TaGe (No. 225) by PBEsol → formation energy 0.07 eV per atom
LuScAs2O8 (No. 82) by Hartree-Fock → incompressibility 174 GPa
Mo2B3 (Imm2) by revTPSS (remark: doubtful: it includes the strain energy of another functional's geometry) → formation energy -0.45 eV per atom
wurtzite boron monophosphide, [11-20] axis strained uniaxially by -0.8% by vdW-DF3-opt2 → E_strained − E_unstrained 0.951 meV/atom, σ_uniaxial (tensile > 0) -3.233 GPa
Rb2InAlS4 (P2/m) by SCAN (remark: doubtful: it includes the strain energy of another functional's geometry) → formation energy -1.19 eV per atom
MgHgZnS3 (No. 44) by r2SCAN → lattice parameter a 3.984 Å, b-axis lattice constant 3.995 Å, cell parameter along the c axis 17.06 Å, crystal density 4.728 g/cm^3, average nearest-neighbor distance 2.416 Å
Ba2La2O2Se2S (No. 12) by HSE06 → polycrystalline shear wave velocity 2.090 km s⁻¹, Debye temperature from elastic wave velocities 230.7 K
Y3C (No. 71) by HSE06 → electronic density of states near the Fermi level (within about 0.2 eV) 0.877 states/eV per atom, mean Fermi speed 2.435 10⁵ m/s
In3Te4 (No. 166), +0.5% isotropic strain within the (0001) plane by r2SCAN+D3(BJ) (remark: without LO-TO splitting) → ω_max(Γ) 157 cm⁻¹
PNO2F6 (No. 12) by LDA → mean atomic volume 10.6 Å³/atom
MgLiAgTiSe4 (I-4) by r2SCAN → εs 9.5
Fe5Al3 (No. 229) by r2SCAN+rVV10 → formation energy -0.13 eV per atom
Hf2Mn3Ga (No. 166), +0.5% isotropic strain within the (0001) plane by PET-OMat-S (machine-learned potential) (remark: without LO-TO splitting) → ω_max(Γ) 335 cm⁻¹
Sn2Cd3Se2Te3 (No. 160) by AM05 (remark: doubtful: it includes the strain energy of another functional's geometry) → formation energy -0.33 eV per atom
AlScIn2N4 (Cmmm) by r2SCAN → effective mass of electrons 0.18 m_e
GdScO3 (Pnma), +2% uniaxial strain along [100] by r2SCAN → wavenumber of the lowest-lying optical phonon at the Brillouin zone centre (negative if imaginary) 82.40 cm⁻¹
ZrPt2Se3Te3 (No. 156) by HSE06+D3(BJ) → electronic density of states near the Fermi level (within about 0.2 eV) 0.154 states/eV per atom
trigonal elemental selenium (No. 152), +3.38% shear, axes [0001] and [1-100] by r2SCAN+D3(BJ) → wavenumber of the lowest-lying optical phonon at the Brillouin zone centre (negative if imaginary) 106.6 cm⁻¹
Ru3CdAl4 (Pmmm) by PBEsol (remark: without LO-TO splitting) → ω_max(Γ) 375 cm⁻¹
BaSrAuP (No. 216) by r2SCAN → mean atomic volume 28.6 Å³/atom
Co2FeSi (Fm-3m), -2.4% uniaxial strain along [001] by HSE06 → magnetic moment per atom 1.50 μB/atom; vs experiment: unstrained Co2FeSi (full Heusler L21, Fm-3m): saturation moment per atom 1.488 μB
vanadium(V) sulfide (No. 15) by r2SCAN → formation energy -0.84 eV per atom
CaMg2Sb2 (No. 164), under 4 GPa pressure by GW (G0W0@PBE) → theoretical lowest direct band-gap energy E_dir 2.072 eV
Zr4GaSi (No. 97) by PBEsol → intrinsic resistivity at 300 K 26.0 micro-ohm cm